First-principles data

crystal  symmetry  system  method  remark  result  measured
Ti4LiCu  Cmmm  -  optB86b-vdW  -  density of states within about 0.4 eV of the Fermi energy 0.887 states/eV per atom  -
WCuSe2  P63mc  -  r2SCAN  -  density of states within about 0.2 eV of the Fermi energy 0.401 states/eV per atom  -
HfIr2Ga  I4/mmm  -2.4% biaxial strain in the (001) plane  r2SCAN  -  lattice constant a 4.088 Å; cell length c 7.292 Å; mass per unit volume 17.24 g/cc; mean nearest-neighbour distance 2.739 Å; shortest bond length from Hf to its first coordination sphere 2.739 Å; distance from Hf to its farthest first-shell neighbor 2.890 Å  -
Ta3Mo5  Fmmm  on the lattice of W3Mo5  HSEsol  -  theoretical VBM–CBM gap 0.00 eV  -
MgLuZn  P-62m  -  SevenNet-l3i5 (machine-learned potential)  without LO-TO splitting  highest-frequency Γ mode without LO–TO splitting 235 cm⁻¹  -
In3Te4  R-3m  +1% biaxial strain in the (0001) plane  LDA (VWN)  -  density of states within about 0.2 eV of the Fermi energy 0.295 states/eV per atom  -
TaRhNi4  F-43m  +0.75% biaxial strain in the (001) plane  SevenNet-0 (machine-learned potential)  -  strain energy 0.954 meV per atom; mean biaxial stress (tension positive) 1.655 GPa  -
RbNaS  F-43m  -  PBEsol  doubtful  m_h* (harmonic average over directions) 2.449 m_0  -
MnZnSn  P4/nmm  -  LDA  not the ground state  magnetic moment per atom 0.82 μB/atom  -
Li3NbTe4  P-43m  -  r2SCAN  without LO-TO splitting  highest-frequency Γ mode without LO–TO splitting 361 cm⁻¹  -
lithia  P42/mnm  -3.6% biaxial strain in the (110) plane  PBEsol  without LO-TO splitting  highest-frequency Γ mode without LO–TO splitting 771 cm⁻¹  unstrained Li2O (antifluorite, Fm-3m): highest zone-centre phonon 520 cm⁻¹ (powder, Raman spectroscopy)
LiHIBr  Cm  -  PBEsol  -  static dielectric constant κ 6.4  -